Computed values

| Crystal | Space group | Case | Theory | Remark | Valence band maximum below the vacuum level [eV] | measured |
|---|---|---|---|---|---|---|
| cubic BAs | F-43m | (110) surface, 15.3 Å film | HSE | - | 5.5 | - |
| LiLa2RuO6 | P21/c | (010) surface, 8.7 Å film | GGA-PBE | not the ground state | 4.9 | - |
| InGa2Al2As5 | Cm | (010) surface, 6.2 Å film | PBE0@PBE | - | 5.9 | - |
| BaCdPF | P4/nmm | (100) surface, 10.9 Å film | HSE | - | 4.1 | - |
| BiSbTe3 | P2/m | sheet, 2 layers | HSE06@PBE | - | 4.9 | - |
| 3R-molybdenum disulfide | - | ultrathin sheet, 2-layer slab | revPBE | doubtful | 5.3 | MoS2 (2H monolayer, P63/mmc): ionisation energy 6.02 eV (monolayer, UPS) |
| HInO₂ | Pmn2₁ | (100) face, slab thickness = 4.9 Å | GGA-PBEsol | - | 6.1 | - |
| ordered In₀.₅Ga₀.₅As | P3m1 | (112̄0) face, slab thickness = 4.1 Å | DFT-LDA | - | 5.6 | - |
| calcium fluoride | Pnma | (010) face, slab thickness = 8.9 Å | r²SCAN | - | 8.0 | CaF2 (Fm-3m): ionisation energy 11.96 eV (printed as work function, Fermi energy plus half the gap) |
| cadmium telluride | - | (110) face, slab thickness = 13.8 Å | GGA-PBEsol | - | 5.2 | ionisation energy 5.78 eV ((110) face) |
| ordered In₀.₄Al₀.₆As₀.₈Sb₀.₂ | R3m | (112̄0) face, slab thickness = 6.3 Å | DFT-LDA | - | 5.2 | - |
| Cu₂WS₂Se₂ | Fmm2 | ultrathin sheet, thickness 1 layer | rSCAN | doubtful | 5.5 | - |
| aluminum phosphate | I4̄ | (100) face, slab thickness = 10.1 Å | PBE+D3(BJ) | - | 8.4 | - |
| arsenic triselenide | C2/m | ultrathin sheet, thickness 1 layer | HSE06@PBE | - | 5.4 | - |
| orthorhombic barium chloride | Pnma | (001) face, slab thickness = 14.0 Å | HSE06@PBE | - | 7.6 | - |
| ordered CdS₀.₄Se₀.₄Te₀.₂ | I4̄m2 | (100) face, slab thickness = 6.5 Å | GGA-PBEsol | - | 5.3 | - |
| ordered In₀.₅Ga₀.₅Se | P3̄m1 | ultrathin sheet, 3-layer slab | PBE+D3(BJ) | doubtful | 5.5 | - |
| hafnium disulfide | P6₃/mmc | ultrathin sheet, thickness 1 layer | rVV10 | - | 7.0 | - |
| ordered Mg₀.₅Hg₀.₅S | R3m | (112̄0) face, slab thickness = 6.1 Å | DFT-LDA | - | 6.0 | - |
| MgCuClBr₃ | Cm | ultrathin sheet, thickness 1 layer | PBE+D3(BJ) | doubtful | 6.5 | - |
| BiSi₂TaO₈ | I4̄m2 | (100) face, slab thickness = 6.9 Å | HSE06@PBE | - | 7.6 | - |
| zinc-blende SnC | F-43m | (110) surface, 3.6 Å film, hydrogen-capped | GGA-PBE | - | 5.0 | - |
| Ga4AlSb5 | Imm2 | (100) surface, 6.5 Å film | HSE | - | 5.1 | - |
| ordered Hf₀.₇₅Ti₀.₂₅S₂ | - | ultrathin sheet | SCAN | - | 6.6 | - |